In experiments on FeCaF5 (P21/c), the density is 3.22 g/cm³. PBE gives monoclinic FeCaF5 [C2/c] a density of 3.01 g/cm³, an energy above competing phases of 6 meV/atom and a cohesive energy of 4.73 eV/atom.
r2SCAN predicts that Pa3As4 [I-43d] has a volume of 23 Å³/atom.
PBE predicts that hexagonal Ag12Te5S2 [P6/mmm] has a computed band gap of 0.0 eV.
r²SCAN+U+rVV10 gives rhombohedral WMnI6 [R-3] (remark: the magnetic order is undecided) a largest atomic moment of 4.58 μB, a magnetisation of 0.13 T, a size of the spin polarisation at Fermi level of 92 % and a lead of parallel spins over the best other order of -2.8 meV per magnetic atom.
r²SCAN+rVV10 predicts that monoclinic AlMn2NaO6 [C2/m] has a volume of 11 Å³/atom.
r2SCAN predicts that monoclinic MnSbO4H [P21] has a computed least direct gap of 0.35 eV.
r²SCAN+U gives triclinic Mn5LiO6 [P-1] a net magnetic moment of 0.0 μB/atom.
r2SCAN predicts that hexagonal PbAu4AgMg2 [P63/mmc] has a density of 12.18 g/cm³, an energy above competing phases of 51 meV/atom, a cohesive energy of 3.16 eV/atom and a states at Fermi level of 0.30 per eV per atom.
r2SCAN predicts that UCo2P2 [P4/nmm] (remark: the magnetic order is undecided) has a largest atomic moment of 1.91 μB, a magnetisation of 0.00 T, a size of the spin polarisation at Fermi level of 0.0 % and a lead of parallel spins over the best other order of -74 meV per magnetic atom.
r²SCAN+rVV10 predicts that tetragonal VNb3Rb4O12 [I4mm] has a formation energy of -2.7 eV/atom.
r2SCAN gives Li2BaTe2 [P-3m1] a volume of 32 Å³/atom.
r²SCAN+rVV10 predicts that tetragonal ThSbAs [P4/nmm] has a volume of 26 Å³/atom.
In experiments on SnGa2Na2S6 (α, orthorhombic, Fdd2), the band gap is 2.29 eV. r²SCAN+rVV10 gives tetragonal SnGa2Na2S6 [I-42d] a computed least direct gap of 2.70 eV.
r2SCAN predicts that Cs2CuAs2O7 [Imm2] has a computed band gap of 1.9 eV.
r2SCAN predicts that Ba3Nb4O12 [Im-3m] has a density of 6.09 g/cm³, an energy above competing phases of 7 meV/atom, a cohesive energy of 6.58 eV/atom and a states at Fermi level of 0.19 per eV per atom.
r²SCAN+rVV10 predicts that trigonal Al2CaSi2 [P-3m1] has a net magnetic moment of 0.0 μB/atom.
PBEsol+DMFT at 600 K with a fixed double counting predicts that HfCo2Ni3 [R3m] (double counting: fixed, kelvin: 600) has a magnetic ions' share of the states at the poorer edge of the gap by DMFT, taken as 0 if there is no gap or a wide band sets it of 0.0 % and a mean lasting moment of the Co atoms by DMFT of 1.0 μB.
PBEsol against the same mixture gives Be2PdS3 [P42/mmc] (compare: mixture) an energy in PBEsol above the mixture of its competing phases of 28 meV per atom.
PBE gives Mn2FeSn3 [Cmmm] a volume of 18 Å³/atom.
r2SCAN gives icosahedral boron arsenide (B6As) a volume of 9 Å³/atom.
r2SCAN predicts that tetragonal IrRhLiSb [P4/nmm] (nonmagnetic calculation) has a bulk modulus of 182 GPa.
HSE06 gives orthorhombic PtRbCsAs2 [Cmcm] a computed band gap of 1.6 eV.
Experimentally, Ti3Al (P63/mmc) has a volume of 16.72 Å³/atom (300 K, diffraction). LDA predicts that cubic trititanium aluminide [Fm-3m] has a volume of 16 Å³/atom.
rev-vdW-DF2 gives monoclinic NbTaPdS6 [Cm] a formation energy of -0.9 eV/atom.